Q: What does PBEsol give for B₄N₃P (space group Cm, no. 8)?
A: The E_f is -0.71 eV per atom.

Q: What does r2SCAN-L give for TiAg₃ (space group P6₃/mmc, no. 194) (-2% (0001) biaxial strain) (remark: doubtful)?
A: The mean atomic volume is 17.2 A^3/atom.

Q: What does PBEsol give for Rh₂CuSi (space group Immm, no. 71)?
A: The DOS near EF (about ±0.4 eV) is 0.465 states/eV per atom.

Q: What does GFN1-xTB (tight binding) give for Ga₇P₂As₄Sb (space group R3m, no. 160)?
A: The mean atomic volume is 24.2 A^3/atom.

Task: estimate the Stillinger-Weber (force field) result for Zn8S5Te3 (space group P3m1).
Answer: C44 25.06 GPa, ν_VRH 0.350, longitudinal acoustic velocity (polycrystalline average) 5.626 km s⁻¹, vt (polycrystal) 2.702 km s⁻¹ and Debye temperature ΘD from the average sound velocity 317.6 K

Q: What does r2SCAN give for Sr₂CuO₃ (space group Immm, no. 71) (+1% (010) biaxial strain)?
A: The mean atomic volume is 14.7 A^3/atom.
Measurements on unstrained Sr2CuO3 (Immm) find a volume of 14.54 Å³/atom (diffraction).

Q: What does HSE12s+SOC give for Ta₄Co₃ (space group P6/mmm, no. 191)?
A: The theoretical energy band gap is 0.00 eV.

Task: estimate the r2SCAN-L result for Zr4S2Se5Te (space group P3m1) (on the lattice of Sn4S2Se5Te).
Answer: DOS near EF (about ±0.4 eV) 0.225 states/eV per atom